First-principles data

Within r²SCAN, LaYIrGe2 (C2/m) is found to have a volume per atom of 23.1 Å³/atom.
V5Mn6Ga (Immm) was studied in r²SCAN, where its volume per atom equals 13.4 Å³/atom.
monoclinic As2O3 (No. 4) was studied in r2SCAN+rVV10, where its volume per atom equals 15.9 Å³/atom. Measurements on As2O3 (P21/c) find a volume of 16.34 Å³/atom (298 K, diffraction).
NaErSe2 (R-3m) was studied in r²SCAN, where its volume per atom equals 25.0 Å³/atom.
rhombohedral AgPd4O8 (No. 166) was studied in r²SCAN, where its volume per atom equals 14.0 Å³/atom.
AgZn6Al2 (C2/m) was studied in r²SCAN, where its volume per atom equals 16.1 Å³/atom.
rhombohedral BaHgGa2Cl8 (No. 148) was studied in r2SCAN+rVV10, where its volume per atom equals 29.4 Å³/atom.
Within r²SCAN, ZrTi2NiPd3As4 (Pm) is found to have a volume per atom of 16.6 Å³/atom.
Within r²SCAN, orthorhombic Ba(ClO3)2 (No. 43) is found to have a volume per atom of 17.0 Å³/atom.
Within r²SCAN, monoclinic HfPd2Zn2 (No. 15) is found to have a volume per atom of 15.5 Å³/atom.
Within r2SCAN+U+rVV10, VBr2·2H2O (C2/m) is found to have a volume per atom of 13.9 Å³/atom.
monoclinic BaCaPd (No. 11) was studied in r²SCAN, where its volume per atom equals 34.4 Å³/atom.
Pd12CuB4 (Im-3) was studied in r²SCAN, where its volume per atom equals 13.6 Å³/atom.
Within r2SCAN+rVV10, triclinic C16H17NO2 (No. 2) is found to have a volume per atom of 8.5 Å³/atom.
Within r²SCAN, tetragonal Ta8Al (No. 139) is found to have a volume per atom of 17.8 Å³/atom.
Within r²SCAN, orthorhombic MgFeGa4 (No. 51) is found to have a volume per atom of 16.0 Å³/atom.
Within r²SCAN, cubic YPt4Sn12 (No. 204) is found to have a volume per atom of 24.7 Å³/atom.
Within r²SCAN, tetragonal Zr4CuAs (No. 124) is found to have a volume per atom of 19.5 Å³/atom.
Within r²SCAN, Mg2WRh3 (P4/mmm) is found to have a volume per atom of 14.7 Å³/atom.
W13Mn3 (Amm2) was studied in r²SCAN, where its volume per atom equals 15.3 Å³/atom.
Within r²SCAN, orthorhombic NbRuRhPd (No. 47) is found to have a volume per atom of 14.7 Å³/atom.
Within r2SCAN+rVV10, tetragonal LaGa2Bi (No. 123) is found to have a volume per atom of 24.8 Å³/atom.
cubic Ti3GaC (No. 221) was studied in r²SCAN, where its volume per atom equals 14.2 Å³/atom.
Within r²SCAN, skutterudite PrOs4P12 is found to have a volume per atom of 15.7 Å³/atom.
Within r2SCAN+rVV10, monoclinic CsGeI2Br (No. 8) is found to have a volume per atom of 39.6 Å³/atom.
monoclinic RbLiSnAs2 (No. 12) was studied in r2SCAN+rVV10, where its volume per atom equals 28.9 Å³/atom.
cubic Fr2RbCmCl6 (No. 225) was studied in r2SCAN+rVV10, where its volume per atom equals 37.6 Å³/atom.
hexagonal MoCrP2 (No. 194) was studied in r²SCAN, where its volume per atom equals 14.3 Å³/atom.
Within r²SCAN, tetragonal Y2AlSn2 (No. 127) is found to have a volume per atom of 25.2 Å³/atom.
Within r²SCAN, Ba6Au3Bi (P21/m) is found to have a volume per atom of 43.0 Å³/atom.
Within r2SCAN+rVV10, monoclinic LiTlMgBr4 (No. 11) is found to have a volume per atom of 29.4 Å³/atom.
Within r²SCAN, tetragonal Pd5GeBi (No. 123) is found to have a volume per atom of 16.8 Å³/atom.